Simulation summary

crystal; space group; case; observed; functional; remark; result
cubic plutonium monosilicide; Fm3̄m; -; PuSi (Pnma): volume 21.85 Å³/atom (diffraction); DFT-r2SCAN; not the ground state; volume 24.9 A^3/atom
triclinic Co₃RuNi₄Si₄; P1̄; under biaxial strain of -2% in the (100) plane; -; DFT-PBEsol; -; volume 10.6 A^3/atom
monoclinic K₂PbCd₂Te₄; C2/m; -; -; DFT-r2SCAN; -; hole effective mass (harmonic mean over directions) 0.595 m_0
CsCl-type CoSi; Pm-3m; -4.5% biaxial strain in the (001) plane; -; r2SCAN-L; -; volume 10.5 A^3/atom
brunogeierite (GeFe₂O₄); -; under biaxial strain of -2% in the (111) plane; -; DFT-PBEsol; -; net magnetization 1.14 μ_B/atom
BaRu2SiP; I4mm; -; -; DFT-HSE06; -; lowest Γ-point phonon frequency excluding acoustic modes (imaginary reported as negative) 95.59 1/cm
MgSn2HgSe4; Cmmm; -; -; DFT-r2SCAN; -; volume 24.7 A^3/atom
RuRh8; I4/mmm; -1% biaxial strain in the (001) plane; -; DFT-r2SCAN; -; "length of lattice vector a 7.988 Å; cell length c 3.833 Å; calculated density 12.55 g/cm3; average nearest-neighbor distance 2.636 Å; shortest bond length from Rh to its first coordination sphere 2.624 Å; maximum distance from Rh to its first-shell neighbors 2.725 Å"
trigonal CaAg₂S₂; P3̄m1; at 10 GPa; -; DFT-r2SCAN; -; "strong-absorption onset (α = 10 μm⁻¹) 3.430 eV; optical reflectivity at a wavelength of 589 nm 22.82 %; index of refraction n for 589 nm light 2.812; imaginary part of the refractive index at 589 nm 0.208; index of refraction n for 193 nm light 2.059; imaginary part of the refractive index at 193 nm 1.649"
orthorhombic MgGeS₃; Pnma; -; -; DFT-PBEsol; -; formation enthalpy -0.60 eV atom⁻¹
C12H10I2ZnN2O4; P-1; -; -; vdW-DF-C09; doubtful: it includes the strain energy of another functional's geometry; formation enthalpy -0.32 eV atom⁻¹
cubic Ti₆InBi; Pm3̄; -; -; DFT-PBEsol; -; bulk modulus B 118 GPa